crystal	symmetry	case	measured	method	remark	computed energy band gap [eV]
SnGe$_2$O$_6$	C222	-	-	HSE06@PBE	-	4.57
Pb$_2$HfZrO$_6$	P4/mmm	under 5 GPa pressure	-	DFT (PBE)	-	2.45
MnCoNi$_6$	P4/mmm	uniaxial [001] strain of +2%, laterally clamped	-	DFT (PBEsol)	-	0.00
MgZn$_5$Se$_6$	Pmm2	-	-	DFT (r2SCAN)	-	2.10
AgBiNCl	R3m	-	-	HSE06@PBE	-	1.38
MnCoPdNi	Pmm2	+1% biaxial strain in the (010) plane	-	WC	-	0.00
B1 YN	-	(001) in-plane biaxial strain of -1.6%	unstrained YN (Fm-3m): band gap 1.5 eV	PBE0	-	1.74
RhCuAl	P3m1	under 9 GPa pressure	-	DFT (PBEsol)	-	0.00
SnSi$_7$	P$\bar{4}$3m	(001) in-plane biaxial strain of -0.5%	-	GFN1-xTB (tight binding)	-	0.00
zinc-blende InP	F-43m	+0.75% uniaxial strain along [110]	unstrained InP (sphalerite, F-43m): band gap 1.3 eV	GW (G0W0 from LDA)	-	1.12
GaAlN2	R3m	-	-	PBE+D3(BJ)	-	2.53
α-PbO2-type TiO$_2$	-	-1.5% uniaxial deformation along [001]	TiO2 (Pbcn): optical gap 3.18 eV (nanostructure, roughly, taken as an indirect gap, at an unstated temperature, by EELS and diffuse reflectance, on a nanocrystalline powder)	GW (G0W0 from PBE)	-	4.19
WMoO$_6$	-	sheet	-	TPSS	doubtful: the gap is so narrow that the bands may be crossed or inverted	0.08
Al$_2$AsSb	R3m	+4.5% [1$\bar{1}$00]/[0001] shear strain	-	PBE+D3(BJ)	-	0.46
MnBr$_2$	-	sheet, keeping the MnCl$_2$ lattice	-	hybrid DFT (HSE06)	-	3.79
MgCdZn$_2$O$_4$	P3m1	-	-	DFT (PBEsol)	-	0.56
Hf$_3$ZrS$_8$	P$\bar{4}$m2	-	-	TPSS	-	0.82
NaCl-type InSb	-	(001) in-plane biaxial strain of +1%	unstrained InSb (F-43m): band gap 0.17 eV (298 K, direct)	DFT-LDA	-	0.00
lonsdaleite Ge	-	+1.5% [1$\bar{1}$00]/[0001] shear strain	-	PBEsol+SOC	-	0.00
Ti5NbN6	C2/m	-1.5% biaxial strain in the (001) plane	-	DFT (PBEsol)	-	0.00
Rb$_2$FCl	P4/mmm	-	-	hybrid DFT (HSE06)	-	6.67
γ-Ge3N4	Fd-3m	-	-	PBE0@PBE	-	4.14
GeSi$_3$C$_4$	P3m1	+1.5% uniaxial deformation along [0001]	-	HSE06@PBE	-	2.83
InGa4P2Sb3	R3m	-	-	DFT (r2SCAN)	-	0.00